{"compound": "tetragonal Fe-Co-Pd compound Fe₂Co₂Pd", "space_group": "I4mm", "method": "DFT-LDA", "remark": "doubtful", "electronic DOS in a window of about ±0.2 eV centered on the Fermi energy [states/eV per atom]": 0.838, "spin polarization around the Fermi energy [%]": -30.01}
{"compound": "tetragonal Mn-Pt-Ni compound Mn₂Pt₃Ni₃", "space_group": "P4mm", "system": "under uniaxial strain of +2% in the [100] direction", "method": "DFT (PBEsol)", "electronic DOS in a window of about ±0.2 eV centered on the Fermi energy [states/eV per atom]": 1.018, "spin polarization around the Fermi energy [%]": 16.28, "highest spin magnetic moment among all atomic sites [μ_B]": 3.425, "ΔE vs. the undeformed cell [meV per atom]": 2.950, "stress along the uniaxial loading direction (positive for tension) [GPa]": 3.650}
{"compound": "body-centered cubic molybdenum", "method": "revPBE", "electronic DOS in a window of about ±0.2 eV centered on the Fermi energy [states/eV per atom]": 0.632, "⟨vF⟩ [10⁵ m/s]": 7.805, "Drude plasma energy ħω_p averaged over directions [eV]": 8.503, "mean ρ0 × λ over crystal directions [10⁻¹⁶ Ω m²]": 6.136, "measured": "plasma energy 7.5 eV; Mo (Im-3m): product of resistivity and mean free path 7.7 10⁻¹⁶ Ω m² (film, 295 K, by Fuchs' model, Fuchs-Sondheimer fit of resistivity against thickness)"}
{"compound": "TiSTe", "system": "sheet, -1% biaxial strain in its plane", "method": "DFT (PBE)", "remark": "doubtful", "electronic DOS in a window of about ±0.2 eV centered on the Fermi energy [states/eV per atom]": 0.433}
{"compound": "TiMo", "space_group": "Pm-3m", "method": "DFT-LDA", "electronic DOS in a window of about ±0.2 eV centered on the Fermi energy [states/eV per atom]": 1.749, "⟨vF⟩ [10⁵ m/s]": 4.123}
{"compound": "monoclinic ruthenium palladium nickel germanide (RuPdNi₂Ge₄)", "space_group": "Pm", "system": "-2.25% (001) biaxial strain, out-of-plane dimension fixed", "method": "DFT (PBEsol)", "electronic DOS in a window of about ±0.2 eV centered on the Fermi energy [states/eV per atom]": 0.284, "ΔE vs. the undeformed cell [meV per atom]": 18.21, "mean in-plane normal stress in the tension-positive convention [GPa]": -9.482}
{"compound": "AgIn2Sn2", "space_group": "I4/mmm", "system": "+2% uniaxial strain along [110]", "method": "r2SCAN+rVV10", "electronic DOS in a window of about ±0.2 eV centered on the Fermi energy [states/eV per atom]": 0.405}
{"compound": "trigonal S₂SeSn₂Te", "space_group": "P3m1", "system": "+2.25% [112̄0]/[11̄00] shear strain", "method": "PBE+D3(BJ)", "electronic DOS in a window of about ±0.2 eV centered on the Fermi energy [states/eV per atom]": 0.237, "ΔE vs. the undeformed cell [meV per atom]": 0.789, "shear stress τ [GPa]": 0.482}
{"compound": "L21 Mn₂SiV", "method": "BLYP", "electronic DOS in a window of about ±0.2 eV centered on the Fermi energy [states/eV per atom]": 0.638, "⟨vF⟩ [10⁵ m/s]": 2.360, "spin polarization around the Fermi energy [%]": -74.33, "highest spin magnetic moment among all atomic sites [μ_B]": 0.700}
{"compound": "monoclinic vanadium molybdenum telluride (VMoTe₄)", "space_group": "P2/m", "method": "rVV10", "remark": "doubtful", "electronic DOS in a window of about ±0.2 eV centered on the Fermi energy [states/eV per atom]": 0.653}
{"compound": "rhombohedral In₃SbTe₆", "space_group": "R3m", "system": "at the lattice parameters of Bi₃SbTe₆", "method": "r2SCAN+D3(BJ)", "electronic DOS in a window of about ±0.2 eV centered on the Fermi energy [states/eV per atom]": 0.226}
{"compound": "rhombohedral C₂SiTa", "space_group": "R3m", "method": "DFT (r2SCAN)", "electronic DOS in a window of about ±0.2 eV centered on the Fermi energy [states/eV per atom]": 0.366, "⟨vF⟩ [10⁵ m/s]": 3.741}
{"compound": "cubic Nb-Co compound NbCo", "space_group": "Pm3̄m", "method": "DFT (PBEsol)", "electronic DOS in a window of about ±0.2 eV centered on the Fermi energy [states/eV per atom]": 0.973, "⟨vF⟩ [10⁵ m/s]": 3.098, "spin polarization around the Fermi energy [%]": 5.53, "Voigt–Reuss–Hill shear modulus [GPa]": 51.54, "aggregate Young's modulus Y (VRH) [GPa]": 142.7, "c11 [GPa]": 254.0}
{"compound": "monoclinic GePdPt₃Si₃", "space_group": "Pm", "system": "+4.5% (100) biaxial strain, out-of-plane dimension fixed", "method": "DFT (PBEsol)", "electronic DOS in a window of about ±0.2 eV centered on the Fermi energy [states/eV per atom]": 0.319, "ΔE vs. the undeformed cell [meV per atom]": 65.70, "mean in-plane normal stress in the tension-positive convention [GPa]": 13.66}
{"compound": "monoclinic Al-W compound AlW₇", "space_group": "P2/m", "method": "DFT (r2SCAN)", "electronic DOS in a window of about ±0.2 eV centered on the Fermi energy [states/eV per atom]": 0.447}
{"compound": "monoclinic Mg-Mo-Al compound MgMo₄Al", "space_group": "C2/m", "system": "biaxially strained by -2.4% in the (001) plane", "method": "DFT (PBE)", "electronic DOS in a window of about ±0.2 eV centered on the Fermi energy [states/eV per atom]": 0.789}
{"compound": "WCu", "space_group": "P4/nmm", "system": "-0.8% biaxial strain in the (100) plane", "method": "DFT (PBEsol)", "electronic DOS in a window of about ±0.2 eV centered on the Fermi energy [states/eV per atom]": 0.537, "⟨vF⟩ [10⁵ m/s]": 3.979, "ΔE vs. the undeformed cell [meV per atom]": 1.759, "mean in-plane normal stress in the tension-positive convention [GPa]": -2.327}
{"compound": "hexagonal CNRuW", "space_group": "P6̄m2", "method": "PBE+SOC", "electronic DOS in a window of about ±0.2 eV centered on the Fermi energy [states/eV per atom]": 0.668}
{"compound": "orthorhombic Ga₃N₄Sb", "space_group": "Amm2", "method": "DFT (PBEsol)", "electronic DOS in a window of about ±0.2 eV centered on the Fermi energy [states/eV per atom]": 0.229}
{"compound": "LiRhPtBi", "space_group": "F-43m", "method": "DFT (PBE)", "electronic DOS in a window of about ±0.2 eV centered on the Fermi energy [states/eV per atom]": 0.897, "⟨vF⟩ [10⁵ m/s]": 2.678}
{"compound": "SeTeZr", "system": "2D slab, in-plane εxx = εyy = +1%", "method": "PW91", "remark": "doubtful", "electronic DOS in a window of about ±0.2 eV centered on the Fermi energy [states/eV per atom]": 0.171}
{"compound": "cubic LaB₆ (lanthanum hexaboride)", "space_group": "Pm3̄m", "method": "PBEsol+D3(BJ)", "electronic DOS in a window of about ±0.2 eV centered on the Fermi energy [states/eV per atom]": 0.134}
{"compound": "monoclinic Ti-Cu-Al compound Ti₂CuAl₃", "space_group": "Cm", "system": "+1.5% (010) biaxial strain, out-of-plane dimension fixed", "method": "DFT (r2SCAN)", "electronic DOS in a window of about ±0.2 eV centered on the Fermi energy [states/eV per atom]": 0.702, "ΔE vs. the undeformed cell [meV per atom]": 5.353, "mean in-plane normal stress in the tension-positive convention [GPa]": 3.785}
{"compound": "monoclinic titanium palladium silicide (Ti₃PdSi₄)", "space_group": "Pm", "system": "biaxially strained by -1% in the (001) plane", "method": "LAK", "electronic DOS in a window of about ±0.2 eV centered on the Fermi energy [states/eV per atom]": 0.577}